Task: estimate the GFN1-xTB (tight binding) result for a 2D slab of NbS2.
Answer: density of states within about 0.4 eV of the Fermi energy 0.910 states/eV per atom

Task: estimate the vdW-DF-C09 result for Sn4SSe3 (space group No. 6).
Answer: effective mass of electrons 0.14 m_0

Task: estimate the DFT (PBEsol) result for face-centered cubic Ag.
Answer: density of states within about 0.2 eV of the Fermi energy 0.263 states/eV per atom, Fermi-surface average of v_F 14.19 10⁵ m/s, G_Hill 35.40 GPa, E_Hill 96.59 GPa, elastic stiffness constant C11 143.9 GPa and elastic stiffness constant C12 106.2 GPa
In experiments on it, the shear modulus is 28 GPa (single crystal), the Young's modulus is 82.7 GPa (fcc), the C11 is 124 GPa (fcc, 298 K) and the C12 is 93.67 GPa (300 K, adiabatic).

Task: estimate the PET-MAD-S 1.6+D3(BJ) (machine-learned potential) result for perovskite CsCaCl3 (+1.5% biaxial strain in the (110) plane).
Answer: strain energy E_s 2.203 meV/atom and average in-plane stress (tensile positive) 0.740 GPa

Q: What does MACE-MPA-0 (machine-learned potential) give for LaYO3 (space group No. 8)?
A: The volume is 15 Å³ per atom.

Task: estimate the DFT (PBEsol) result for TiAgGe (space group No. 139).
Answer: enthalpy of formation -0.3 eV per atom

Q: What does DFT (r2SCAN) give for a 2D slab of HfSiTe (+0.5% biaxial strain in its plane) (remark: doubtful)?
A: The density of states within about 0.2 eV of the Fermi energy is 0.283 states/eV per atom.

Q: What does DFT (PBE) give for Cs2Au2I3Cl3 (space group No. 42) (-3.6% uniaxial strain along [001], other dimensions held)?
A: The mean NN distance is 2.797 Å, the shortest bond length from Au to its first coordination sphere is 2.335 Å and the longest Au bond length in the first coordination shell is 2.700 Å.

Task: estimate the PET-OMat-S (machine-learned potential) result for Ge3Si (space group No. 156) (-1.5% biaxial strain in the (0001) plane).
Answer: volume 22 Å³ per atom

Q: What does DFT (PBEsol) give for K2PtC2 (space group P-3m1) (+2% biaxial strain in the (0001) plane)?
A: The volume is 24 Å³ per atom.

Q: What does DFT (r2SCAN) give for CrPS4 (space group No. 12) (spins alternating (110) planes)?
A: The theoretical E_gap is 1.7 eV.
Experimentally, CrPS4 (C2/m) has an optical gap of 1.4 eV (optical absorption edge).

Task: estimate the AM05 result for rock-salt InN (space group Fm-3m).
Answer: volume 13 Å³ per atom
Measurements on InN (P63mc) find a volume of 15.39 Å³/atom (diffraction).